Computed values

[rSCAN] fcc Sb [Fm3̄m, #225]: volume per atom = 27 Å³ per atom; vs experimental value: volume 24.49 Å³/atom (diffraction)
[MACE-MPA-0 (machine-learned potential)] AgCuSnSe3 [Cm], -0.75% uniaxial strain along [100]: volume per atom = 26 Å³ per atom
[CHGNet 0.3.0 (machine-learned potential)] Y₂FeAlO₆ [P4/mmm, #123], at 12 GPa: volume per atom = 10 Å³ per atom
[DFT (PBEsol)] CdZnNb2Se7 [C2]: volume per atom = 27 Å³ per atom
[PET-OMat-S (machine-learned potential)] NbVW₂ [P2/m, #10]: volume per atom = 16 Å³ per atom
[PBE+D3(BJ)] WSeTe [P6₃mc, #186], -0.75% biaxial strain in the (0001) plane: volume per atom = 22 Å³ per atom
[SevenNet-0+D3(BJ) (machine-learned potential)] SrAl₂TiO₆ [R32, #155], at 5 GPa: volume per atom = 10 Å³ per atom
[PET-OMat-S (machine-learned potential)] ordered InP₀.₆₂₅As₀.₃₇₅ [Pm, #6]: volume per atom = 28 Å³ per atom